Computed values

PrIr2B2 (No. 70) by r2SCAN => V/N 15.2 Å^3/atom
Ti2SnN (No. 194) by r2SCAN => calculated VBM–CBM gap 0.00 eV
Li2GaAlO4 (No. 166) by G0W0 with spin-orbit coupling => calculated VBM–CBM gap 7.74 eV
BeAl2GeO6 (No. 33) by r2SCAN => V/N 8.5 Å^3/atom
Cu3GaAl8O15 (No. 1) by r2SCAN => electron DOS mass 0.65 m₀, hole DOS mass 8.74 m₀, minimum CB to CB+1 separation ΔE_min around the CBM 1.05 eV, minimum directional electron effective mass 0.46 m₀, maximum directional electron effective mass 0.83 m₀, vertical energy gap from the conduction band edge to the next band up 1.27 eV
Cu3Ge2Ta2O12 (Pn-3), (111) surface by r2SCAN+U => surface energy per unit area 1.60 J/m2
Ni10In2Pb3Sn4Ge10 (No. 38), (010) face, ISPIN = 1 by PBEsol => surface energy per unit area 0.36 J/m2
BaMgH3F (No. 62) by r2SCAN0 => V/N 15.9 Å^3/atom
Ti10Hg7N6 (No. 194) by r2SCAN => heat of formation -1.12 eV per atom
cadmium hydroxyfluoride (No. 62), (010) face, against: Si by band alignment (HSE06, as a correction to r2SCAN+rVV10) => ΔE_c relative to Si (HSE06, lowest-energy surface) 0.42 eV, hole barrier height from Si (HSE06, most stable facet) 2.20 eV, HSE06 limiting injection barrier from Si 0.42 eV
K2MgTe2 (No. 72) by r2SCAN => magnetization M 0.00 μB/atom
thallium gallium telluride (No. 122) by r2SCAN+rVV10 => mass density 6.57 g/cm^3, energy relative to competing phases 86 meV per atom, cohesive energy per atom 2.96 eV per atom
Cd4Ta3SbO14 (R-3m) by r2SCAN => magnetization M 0.00 μB/atom
SiS2F12 (R-3) by HSE06 => calculated E_g^dir 7.44 eV
Sr3Sc4O9 (No. 146) by r2SCAN => bulk modulus 133 GPa
Ni7Ge (Fm-3m) by r2SCAN => G-modulus 95 GPa, Young's modulus (Y) 247 GPa
weberite calcium pyroantimonate by r2SCAN => magnetization M 0.00 μB/atom
Pd3CuAs8 (R-3), compare: mixture by LDA against the same mixture relaxed again => LDA energy relative to the mixture of competing phases 27 meV per atom
Pt3AgSn6 (No. 139), (110) face by r2SCAN => electron work function 4.38 eV
BaZn3S4 (P2) by r2SCAN => heat of formation -1.22 eV per atom
K4SiSeS3 (No. 218) by r2SCAN+rVV10 => bulk modulus 25 GPa
Nb3Au (No. 123) by r2SCAN => V/N 17.8 Å^3/atom; vs observed: Nb3Au (Pm-3n): volume 17.66 Å³/atom (diffraction)
ScHfRe3Al (No. 164), (0001) face by r2SCAN => surface energy per unit area 2.14 J/m2
RbKSnO3 (No. 15) by r2SCAN => heat of formation -1.77 eV per atom